Simulation summary

formula	symmetry	system	method	remark	result	experimental value
MoReOs	Ama2	-	DFT (r2SCAN)	-	formation energy per atom 0.10 eV atom⁻¹	-
La2Bi4Te7F4	R-3m	-	hybrid DFT (HSE06)	-	computed smallest direct band-gap energy E_g,dir 1.25 eV	-
Hf3Ru2Ge3	Cmcm	-	DFT-PBE	-	crystal density 11.38 g/cm3; cohesion energy 6.11 eV atom⁻¹; N(E_F) 0.56 per eV per atom	-
Hf2NiS	P63/mmc	-	DFT (r2SCAN)	-	crystal density 10.53 g/cm3; energy above the convex hull of competing phases 173 meV/atom; cohesion energy 6.00 eV atom⁻¹; N(E_F) 0.61 per eV per atom	-
α-Ga-type elemental boron	-	-	DFT-PBE	-	bulk elastic modulus 271 GPa	B (phase not stated): bulk modulus = 178 GPa (measurement temperature between 1 and 300 K)
LuHfOs2	Fm-3m	no spin	DFT (r2SCAN)	-	crystal density 17.35 g/cm3; cohesion energy 7.23 eV atom⁻¹; N(E_F) 0.53 per eV per atom	-
TlSn2Cl5	I4/mcm	-	r2SCAN+rVV10	-	formation energy per atom -1.24 eV atom⁻¹	-
NaCuFe2O4	P21	transition: Néel	PBE force theorem, Monte Carlo	-	antiferromagnetic ordering temperature T_N (force theorem) 1436 K	-
BaLaGaHfO6	I-4	-	DFT (r2SCAN)	-	formation energy per atom -3.25 eV atom⁻¹	-
layered LiRhO2	-	-	r2SCAN+rVV10	-	crystal density 6.35 g/cm3; cohesion energy 4.74 eV atom⁻¹	-
double perovskite Sr2CoNbO6	Fm-3m	-	r2SCAN+U	-	bulk elastic modulus 188 GPa	-
NaZn4Sb3	P63/mmc	-	r2SCAN+rVV10	-	mean atomic volume 24.3 Å^3/atom	volume = 24.94 Å³/atom (295 K, diffraction)
LaMnCuGe2	I-4m2	transition: Curie	PBE force theorem, mean field	-	Curie point from molecular-field theory with force-theorem exchange constants 523 K	-
Li2V8O5N5	P-6m2	-	DFT (r2SCAN)	-	formation energy per atom -1.91 eV atom⁻¹	-
Ca4Mg4Co3H19	R3m	-	DFT (r2SCAN)	-	net magnetic moment μ 0.00 μB/atom	-
Cu3(TeO3)2Br2	C2/m	-	r2SCAN+rVV10	-	crystal density 5.18 g/cm3; energy above the convex hull of competing phases 4 meV/atom; cohesion energy 3.75 eV atom⁻¹	-
FeAlF5	Immm	-	DFT-PBE	-	mean atomic volume 12.3 Å^3/atom	volume = 11.71 Å³/atom (diffraction)
VTc2O8	C2/m	-	r2SCAN+rVV10	-	net magnetic moment μ 0.00 μB/atom	-
Mn2BeSi3	I41md	-	DFT (r2SCAN)	-	net magnetic moment μ 0.00 μB/atom	-
K2SiSe4	C2/m	-	r2SCAN+rVV10	-	mean atomic volume 29.9 Å^3/atom	-
LiAg2AuCl6	P-1	-	r2SCAN+rVV10	-	formation energy per atom -0.87 eV atom⁻¹	-
NaAgBr4	P-1	-	hybrid DFT (HSE06)	-	computed VBM–CBM gap 0.99 eV	-
Hf4Ta3N8	R3m	no spin	DFT (r2SCAN)	-	mean atomic volume 11.7 Å^3/atom	-
BaCd2Sb2	I4/mmm	-	r2SCAN+rVV10	-	mean atomic volume 30.5 Å^3/atom	-
half-Heusler ScPtSb	-	-	DFT (r2SCAN)	-	mean atomic volume 21.4 Å^3/atom	-
La2BeNiO6	Fm-3m	-	r2SCAN+U	-	mean atomic volume 10.4 Å^3/atom	-
YCrFeGe2	I-4m2	double counting: fixed, kelvin: 600	PBEsol+DMFT at 600 K with a fixed double counting	-	spectral weight on magnetic ions normalised to the total at the poorer edge of the DMFT energy gap, assigned 0 if there is no gap or a broad band sets it 0.0 %	-
Ba3Er4O9	R32	-	DFT-PBE	4f moments left out	net magnetic moment μ 0.00 μB/atom	-
LaAu3I6	R-3	-	r2SCAN+rVV10	-	formation energy per atom -0.63 eV atom⁻¹	-
Tl3Ag(SeO3)2	P-3m1	-	hybrid DFT (HSE06)	-	computed smallest direct band-gap energy E_g,dir 4.10 eV	-
ScFeRhGe	F-43m	no spin	DFT (r2SCAN)	-	computed VBM–CBM gap 0.00 eV	-
Ba4CdS5	I4/m	-	DFT (r2SCAN)	-	mean atomic volume 30.6 Å^3/atom	-